Calculated properties

| Crystal | Space group | Theory | Result | observed |
|---|---|---|---|---|
| monoclinic C3HClS3 | P2_1/c | r2SCAN+rVV10 | electron mass (along b) 2.0 m_e; electron mass (at 33° from the normal to the bc plane) 3.4 m_e; electron mass (at 18° from [10−1]) 4.3 m_e | - |
| Rb2KCo2F7 | Imm2 | r2SCAN+U | net moment 0.00 μB per atom | - |
| tetragonal Ca4ScSn3 | I4/mcm | r²SCAN | unscreened plasma energy of free electrons 2.21 eV; least unscreened plasma energy over polarisations 0.48 eV; lowest plasmon 12.16 eV; interband onset 0.44 eV; sunlight absorbed by an opaque piece 54 %; daylight through a 10 nm film 24 % | - |
| monoclinic BaRuO4 | P2_1/c | r²SCAN | gap slope with pressure -21.8 meV/GPa; computed gap slope with log volume 1.06 eV; computed least direct gap slope with log volume 0.95 eV; log moment slope with log volume 0.06; hydrostatic bulk modulus 48.5 GPa | - |
| USe2Br2 | C2/m | r2SCAN+rVV10 | mean Bader charge (U) 2.05 e; mean Bader charge (Se) -0.42 e; mean Bader charge (Br) -0.60 e | - |
| orthorhombic CaPd2Bi | Pmmn | r²SCAN | volume 21.6 Å³ per atom | - |
| Sr2YPaN4 | P2/m | r²SCAN | electron density of states mass 0.58 m_e; effective density of conduction states at 300 K 1.1e+19 per cm³; distance to the next conduction band 0.16 eV; hole mass 0.90 m_e; hole density of states mass 0.99 m_e; effective density of valence states at 300 K 2.5e+19 per cm³ | - |
| monoclinic C14H13N3O3 | Cc | r2SCAN+rVV10 | energy of formation -0.15 eV per atom | - |
| triclinic Ni3Mn2W(PO4)6 | P1 | r2SCAN+U | effective density of valence states at 300 K 1.9e+20 per cm³; distance to the next valence band of its spin 0.03 eV; distance to the valence top of the other spin 0.24 eV | - |
| BaSrGeO4 | P21/m | r²SCAN | volume 17.0 Å³ per atom | - |
| tetragonal V2RhPt | P4/mmm | r2SCAN + spin-orbit coupling | orbital moments (spins along c, V) -0.003 μB; orbital moments (spins along a, V) -0.001 μB | - |
| cubic GdPb3 | Pm-3m | r²SCAN | energy of formation -0.38 eV per atom | formation enthalpy = -180 kJ/mol (give or take 0.021, a preliminary result, at room temperature, by direct calorimetry) |
| trigonal AgV2Br6 | P-31m | r2SCAN+U+rVV10 | absorption of a small sphere in water (400 to 700 nm) 2.1 μm²/μm³; absorption of a small sphere in water (700 to 1350 nm) 1.8 μm²/μm³ | - |
| CaMgCo2F8 | Cmmm | r2SCAN+U | electrons per atom (filled shells, Co 3d) 7.1; band centre from the valence band top (filled shells, Co 3d) -2.12 eV; electrons per atom (filled shells, F 2p) 5.8; band centre from the valence band top (filled shells, F 2p) -3.81 eV | - |
| tetragonal Sr2Mg3ZnSn4 | P-4m2 | r²SCAN | reflectance (450 nm) 59 %; reflectance (550 nm) 54 %; reflectance (633 nm) 45 %; reflectance (650 nm) 44 % | - |
| orthorhombic HfTiFe | Imma | r²SCAN | magnetisation 0.056 T; spin polarisation at Fermi level 34 % | - |